Formula; Symmetry; Case; Theory; Remark; Result; measured
1T-chromium ditelluride; -; -; BLYP; -; volume per atom 30.2 Å³ per atom; -
hcp Re; P63/mmc; -; r2SCAN; -; volume per atom 14.7 Å³ per atom; volume 14.71 Å³/atom (diffraction)
cubic lead fluoride; -; -; revPBE; -; clamped-ion dielectric permittivity ε(∞) 3.22; electronic permittivity 2.9 (fluorite, approximate value)
AgInTe2; I-42d; -; HSE06, corrected for spin-orbit coupling; -; heat of formation -0.41 eV per atom; formation enthalpy -123 kJ/mol
Bi2Cl8Hg3S2; C2/m, no. 12; -; revTPSS; -; heat of formation -0.74 eV per atom; -
perovskite O3TiY; -; -; PBE+D3; the same as without the splitting, since it is a metal in PBE+D3; NAC-corrected ω_max at Γ 532 cm-1; -
rubidium tetrachloroaurate; C2/c, no. 15; -; HSE06, corrected for spin-orbit coupling; -; computed direct gap Eg^dir 3.37 eV; -
BSb; F-43m; on the r2SCAN structure; r²SCAN with spin-orbit coupling; -; computed energy gap 0.77 eV; -
alpha-cadmium sulfate; -; -; r²SCAN+D4; -; heat of formation -1.58 eV per atom; formation enthalpy -933 kJ/mol, or -1.61 eV/atom (orthorhombic, 298 K)
Li2GeO3; Cmc21; -; HSEsol; the highest polar mode's; TO phonon wavenumber at the Brillouin zone centre 833 cm-1; -
zircon-type holmium orthovanadate; -; -; vdW-DF-cx; 4f levels left out; computed energy gap 2.92 eV; band gap 3.79 eV (optical absorption)
B2CeCo3; P6/mmm, no. 191; -; r²SCAN+D4; -; heat of formation -0.41 eV per atom; -
orthorhombic terbium manganite; -; -; r²SCAN+U; -; volume per atom 11.4 Å³ per atom; volume 11.43 Å³/atom (diffraction)
cerium hexaboride; Pm-3m, no. 221; -; HSEsol; -; cell parameter a 4.108 Å; a = 4.141 Å (cubic hexaboride)
hcp scandium; -; -; r2SCAN; -; magnetic moment per atom 0.67 Bohr magnetons per atom; -
barium orthotitanate; P21/c, no. 14; -; r²SCAN+rVV10; -; heat of formation -3.34 eV per atom; formation enthalpy -538 kcal/mol (298 K)